Calculated properties

We ran r²SCAN on KZrS2F [No. 11] and found that its computed E_gap is 2.04 eV.
When AgMgF3 [No. 167] is calculated with DD-r²SCANH with spin-orbit coupling, the computed E_gap is 6.79 eV.
We ran HSE06 on Ba2MgTi3O9 [P4/mmm] and found that its computed E_gap is 3.25 eV.
We ran HSE06 on Hf3Ge [No. 86] and found that its computed E_gap is 0.00 eV. In the lab, it shows a band gap of 0 eV (metallic, no gap).
When YAg16Ga8Al7Se32 [No. 82] is calculated with HSEsol, the computed E_gap is 1.81 eV.
We ran r²SCAN+rVV10 on Mg4Al [No. 12] and found that its computed E_gap is 0.00 eV.
We ran HSE06 on NiGa7(BF4)8 [P1] and found that its computed E_gap is 2.71 eV.
We ran HSE06 on IrZn16Sn15As24N8 [No. 1] and found that its computed E_gap is 0.00 eV.
We ran HSE06 on Ti2ON2 [Cmc21] and found that its computed E_gap is 3.27 eV.
We ran r²SCAN on BaPt2S3 [P41212] and found that its computed E_gap is 1.25 eV.
When CsLaZnTe3 [No. 63] is calculated with G0W0 with spin-orbit coupling, the computed E_gap is 2.51 eV. Experiment gives it a band gap of 2.12 eV (orthorhombic, approximate).
We ran HSE06 on defect chalcopyrite ZnGa2S4 [I-4] and found that its computed E_gap is 3.54 eV.
We ran HSE06 on antifluorite Rb2O and found that its computed E_gap is 2.67 eV.
When Mg18Zn8FeO27 [No. 12] is calculated with HSE06, the computed E_gap is 2.78 eV.
When ZrSn15S32 [No. 166] is calculated with r²SCANh, the computed E_gap is 1.96 eV.
We ran r²SCAN on SrLaN4 [No. 5] and found that its computed E_gap is 0.00 eV.
We ran DD-r²SCANH on KNaO [P4/nmm] and found that its computed E_gap is 5.79 eV.
We ran r²SCAN+rVV10 on NaAgBi [No. 187] and found that its computed E_gap is 0.00 eV.
When CeRhGa3 [Cmcm] is calculated with r²SCAN, the computed E_gap is 0.00 eV.
We ran HSE06 on YSiTe3 [No. 162] and found that its computed E_gap is 1.49 eV.
When Cs2RbYF6 [No. 225] is calculated with DD-r²SCANH with spin-orbit coupling, the computed E_gap is 11.79 eV.
We ran r²SCAN+rVV10 on InSn3Te4 [P4/mmm] and found that its computed E_gap is 0.00 eV.
We ran GW (G0W0@r²SCAN) on Cd2ZnTe3 [No. 9] (start: r²SCAN) and found that its computed E_gap is 2.00 eV.
We ran HSE06 on Ag2ZnSnSe2S2 [P1] and found that its computed E_gap is 1.33 eV.
We ran r²SCAN on Fe3Sn7 [No. 229] (spin-unpolarized) and found that its computed E_gap is 0.00 eV.
We ran HSE06 on PaSbO5 [C2/c] and found that its computed E_gap is 4.46 eV.
When pyrite-type MgTe2 is calculated with HSE06, the computed E_gap is 1.87 eV.
We ran HSE06 on HgCdSeS [R3m] and found that its computed E_gap is 0.69 eV.
When Bi4Te3S3 [No. 160] is calculated with HSE06 with spin-orbit coupling, the computed E_gap is 0.00 eV. Measurements on Bi2Te1.5S1.5 (alloy, R-3m) find a band gap of 0.2 eV (ARPES at 10-80 K).
When HfV2O6 [No. 60] is calculated with r²SCAN+U, the computed E_gap is 0.71 eV.
When BaAgSF [P4/nmm] is calculated with evGW0, the computed E_gap is 3.03 eV.
We ran HSE06 on Ca4Ti3O10 [No. 61] and found that its computed E_gap is 4.02 eV.